crystal  symmetry  system  functional  remark  result  expt.
cubic LaPt3Se4  Pm-3n  -  LDA  -  net magnetic moment 0.00 μB per atom  -
triclinic Ir15La16O48Sm  P-1  -  r²SCANh  4f levels left out  calculated band gap 1.96 eV  -
monoclinic Cu2HgIn2S5  Cm  -  HSE06  -  calculated least direct gap 0.75 eV; calculated band gap with spin-orbit coupling 0.74 eV  -
Ru4ZnGeSi3  Cmcm  (010) surface  r²SCAN  -  surface energy 0.66 J/m²  -
tetragonal Ag2BeSiTe4  I-4  -  r²SCAN+rVV10  -  bulk modulus 53 GPa  -
BaAgCuSiSe4  I-4  (211) surface  r²SCAN  -  surface energy 0.40 J/m²  -
rhombohedral B32ClLi8Ti12  R-3m  -  r²SCAN  -  calculated band gap 0.00 eV  -
monoclinic Cd4Ni3O10  P21/c  -  r²SCAN  -  formation energy -0.99 eV per atom  -
Li6Ba8Ca2NF23  I4/mmm  -  r²SCAN  -  volume 13.9 Å³ per atom  -
RhIr3Si2  P-4m2  (210) surface  r²SCAN  -  work function 5.06 eV  -
tetragonal AgO4Rb2Ta  P4/mmm  -  r²SCAN  -  calculated band gap 2.52 eV  -
tetragonal AgGaS2  -  -  DD-RSH-CAM  -  calculated band gap by DD-RSH-CAM 2.89 eV  band gap = 2.7 eV
KLa4AsTe4  R-3m  -  r²SCAN  -  volume 35.0 Å³ per atom  -
BaLaTh2Sb3Te  P4/mmm  -  r²SCAN  -  shear modulus 31 GPa; Young's modulus 80 GPa  -
IrAuSn2  P-3m1  -  r²SCAN+rVV10  -  volume 20.7 Å³ per atom  -
tetragonal Al2LiN4V  I-42m  -  r²SCAN  -  volume 10.6 Å³ per atom  -
Cd2TeS  P3m1  -  r²SCAN+rVV10  -  density 5.39 g/cm³; energy above competing phases 52 meV/atom; cohesive energy 2.66 eV/atom  -
tetragonal CuLiTe2Zn  P-4m2  -  HSE06  -  volume 23.9 Å³ per atom  -
orthorhombic Be3O8P2  Fdd2  -  HSE06  -  net magnetic moment 0.00 μB per atom  -
orthorhombic Ag12S18SnTi5  C2221  -  HSE06  -  calculated band gap 1.08 eV  -
tetragonal Ga2N4SnZn  I-42m  -  r²SCAN  -  bulk modulus 173 GPa  -
monoclinic HfLa2NiO6  P21/c  -  r²SCAN+U+rVV10  -  electrons' least distance to the next band, among the states near their edge 0.00 eV; electron mass in the lightest direction 10.38 mₑ; electron mass in the heaviest direction 39.06 mₑ; distance from the electrons' edge to the other spin's 0.00 eV; electrons' distance to the next band at their edge 0.06 eV; holes' least distance to the next band, among the states near their edge 0.00 eV  -
triclinic MnO6Sb2Si  P-1  -  r²SCAN+U  -  volume 16.3 Å³ per atom  -
hexagonal AgCuO2  P63/mmc  no spin  r²SCAN  -  volume 11.7 Å³ per atom  AgCuO2 (R-3m): volume = 12.39 Å³/atom (diffraction)